Calculated properties

orthorhombic OsB2 in Pmmn by HSEsol => bulk modulus B 350 GPa; vs experimental value: bulk modulus = 365 GPa (X-ray diffraction under pressure)